r2SCAN + spin-orbit coupling gives As₂CuGdMg (P3m1) a MAE/V of 0.024 MJ/m³ and an anisotropy energy E_ani of 0.016 meV per magnetic atom. r2SCAN+rVV10 with HSE06 band edges gives monoclinic Bi₂In₄S₉ (001) on top of rhombohedral Bi₂Te₃ (0001) a valence-band edge of Bi₂In₄S₉ above that of Bi₂Te₃ of -0.83 eV and a conduction-band edge of Bi₂In₄S₉ above that of Bi₂Te₃ of 1.26 eV. r²SCAN gives Ca₂IrPtSn₄ (Amm2) an Ir-site Vzz of -8.44 ×10²¹ V/m², an EFG asymmetry parameter η at the Ir site of 0.82, an Ir quadrupolar coupling magnitude of 167 MHz, a max. NQR freq. (Ir) of 92.1 MHz, a Pt-site Vzz of -5.06 ×10²¹ V/m² and an EFG asymmetry parameter η at the Pt site of 0.87. r2SCAN + spin-orbit coupling gives Co₅Fe (C2/m) an orbital moment per Fe atom for M ∥ [1 0 0.79] of 0.056 μ_B and a Fe orbital moment for magnetization along the b axis of 0.058 μ_B. r²SCAN gives the 197Au Mössbauer spectrum of Au₂Ca₆Sn₇ (C2/m) a QS(Au) of -1.58 mm/s, an Au-site Vzz of -14.0 ×10²¹ V/m² and an EFG asymmetry parameter η at the Au site of 0.62. r2SCAN with HSE06 band edges gives the nickel interstitial (Niᵢ) in rhombohedral BaO₃Ti (in the growth that favours it most) (remark: further charges may be stable) a formation energy (EF = Eg/2) of 1.76 eV. r2SCAN with HSE06 band edges predicts that an indium self-interstitial (Inᵢ) in In₆O₁₂Te (R3̄) (in the growth that favours it most) (remark: further charges may be stable) has a charge-state +2 formation energy (EF at the VB maximum) of -0.61 eV. r²SCAN predicts that Pd2PtBi4 (R-3m) has a Pt-site Vzz of -8.12 ×10²¹ V/m² and an EFG asymmetry parameter η at the Pt site of 0.00. r²SCAN gives Ga₄IrLa₂Rh₃ (P4̄m2) an Ir quadrupolar coupling magnitude of 517 MHz and a max. NQR freq. (Ir) of 258 MHz. r²SCAN gives BBa₂GaPt₆ (R3̄m) a Pt-site Vzz of -20.0 ×10²¹ V/m² and an EFG asymmetry parameter η at the Pt site of 0.01. r²SCAN gives Rh3IrZn2 (P4/mmm) an Ir-site Vzz of -8.63 ×10²¹ V/m², an EFG asymmetry parameter η at the Ir site of 0.00, an Ir quadrupolar coupling magnitude of 170 MHz and a max. NQR freq. (Ir) of 85.1 MHz. r2SCAN + spin-orbit coupling predicts that NiIr2 (Cmcm) has a Ni orbital moment for magnetization along the b axis of -0.007 μ_B, an Ir orbital moment for magnetization along the b axis of 0.023 μ_B, a Ni orbital magnetic moment (spin quantization axis along a) of 0.005 μ_B and an Ir orbital magnetic moment (spin quantization axis along a) of 0.016 μ_B. G0W0@r2SCAN, plus r2SCAN's shift by spin-orbit coupling gives Ag₂KS₄Sb (I4̄2m) (on the r2SCAN+rVV10 structure) a calculated band gap of 1.58 eV. r²SCAN predicts that Rb2NaNiCl6 (P-3m1) has a Curie point temperature of 125 K and a spin-wave bandwidth of 214 meV. r2SCAN + spin-orbit coupling predicts that Bi4Te3Se3 (Cm) (remark: The undoped crystal's own electrons and holes change the coefficient by 10 μV/K or more up to 10¹⁸ per cm³ at 300 K, up to 10¹⁹ at 600 K and up to 10²⁰ at 900 K, and the second set's often at heavier doping and lower temperature too. Those values, of which some even have their sign reversed, hang on the gap, and on giving electrons and holes the same relaxation time. r2SCAN usually makes a gap too narrow. HSE06 gives these bands a gap of 0.21 eV) has a Seebeck coefficient at zero doping and T = 300 K of -7 μV/K, a Seebeck coefficient at zero doping and T = 600 K of -9 μV/K and a Seebeck coefficient at zero doping and T = 900 K of -15 μV/K. HSE06 predicts that AgO₄Pd₂ (C2/m) has a max abs(m) in Pd atomic spheres of 0.56 μ_B and a max abs(m) in O atomic spheres of 0.18 μ_B. HSE06 + spin-orbit coupling predicts that the In₀.₃₁₂₅Al₀.₆₈₇₅As₀.₃₁₂₅P₀.₆₈₇₅/AlAs heterojunction, (110) orientation, at the in-plane lattice constant of GaAs has a conduction-band edge of AlAs above that of In₀.₃₁₂₅Al₀.₆₈₇₅As₀.₃₁₂₅P₀.₆₈₇₅ of -0.023 eV. HSE06 + spin-orbit coupling predicts that p-type carriers in tetragonal BaCu₂S₂ has a largest ratio of power factor to scattering time at 300 K of 24 ×10¹⁰ W/(m K² s), a largest ratio of power factor to scattering time at 600 K of 54 ×10¹⁰ W/(m K² s) and a largest ratio of power factor to scattering time at 900 K of 76 ×10¹⁰ W/(m K² s). r2SCAN + spin-orbit coupling predicts that p-type carriers in Al₄C₆Zr₃ (R3̄m) (remark: The undoped crystal's own electrons and holes change the coefficient by 10 μV/K or more up to 10²¹ per cm³ at 300 K, up to 10²¹ at 600 K and up to 10²¹ at 900 K, and the second set's often at heavier doping and lower temperature too. Those values hang on the overlap, and on giving electrons and holes the same relaxation time. r2SCAN can close a real gap. HSE06 gives these bands no gap) has a largest ratio of power factor to scattering time at 300 K of 0.40 ×10¹⁰ W/(m K² s). r2SCAN + spin-orbit coupling gives Cr₂CuNi₉ (P4/mmm) an orbital moment μL of Cr for spins parallel to the c axis of 0.005 μ_B and a Cr orbital magnetic moment (spin quantization axis along a) of 0.006 μ_B. HSE06 + spin-orbit coupling gives p-type carriers in 2-MnP₄ (P1̄) a thermopower S with 1e+18 carriers/cm³ at 900 K of 786 μV/K, a thermopower S with 1e+19 carriers/cm³ at 900 K of 590 μV/K, a thermopower S with 1e+20 carriers/cm³ at 900 K of 392 μV/K and a thermopower S with 1e+21 carriers/cm³ at 900 K of 201 μV/K. r2SCAN+rVV10 predicts that InTe₂ (C2/m) has a C15 of 2.5 GPa and a C35 of 1.3 GPa. r2SCAN+rVV10 gives C3H8Cl5N2NaO2Os (P-1) an Os-site Vzz of 42.4 ×10²¹ V/m² and an EFG asymmetry parameter η at the Os site of 0.33. r2SCAN+rVV10 predicts that FeO₇S (P1̄) has a saturation magnetization of 0.20 T and a spin polarization at the Fermi level of 100 %. r²SCAN predicts that PdAu (Pmma) has an Au-site Vzz of 1.20 ×10²¹ V/m² and an EFG asymmetry parameter η at the Au site of 0.86. r2SCAN + spin-orbit coupling predicts that Br₈Li₅Mn (Cmmm) has an orbital moment per Mn atom for M ∥ [−0.22 1 0] of 0.037 μ_B and an orbital moment μL of Mn for spins parallel to the c axis of 0.025 μ_B. In experiments on BaCuSeF (P4/nmm), the band gap is 3.0 eV (optical measurement). G0W0@r2SCAN, plus r2SCAN's shift by spin-orbit coupling predicts that BaCuSeF (P4/nmm) (on the r2SCAN structure) has a calculated lowest direct bandgap of 2.86 eV. r2SCAN+rVV10 gives SrIrCl6 (C2/c) a calculated Eg^SOC of 0.17 eV. r²SCAN gives Co₂MnSc₃ (P4/mmm) a volume per atom of 17.0 A^3/atom. r²SCAN predicts that BCNiY (P4/nmm) has a lowest plasmon energy of 6.10 eV and an onset of interband transitions of 0.45 eV. r²SCAN gives Ir₃Sn₂Ti₂ (R3m) a spin-wave exchange stiffness D of 907 meV Å² and a micromagnetic exchange constant of 3.0 pJ/m. r2SCAN+rVV10 predicts that PdPtTe₃ (R3̄) has a Pd-site Vzz of -0.03 ×10²¹ V/m², a Pt-site Vzz of 3.72 ×10²¹ V/m² and an EFG asymmetry parameter η at the Pt site of 0.00.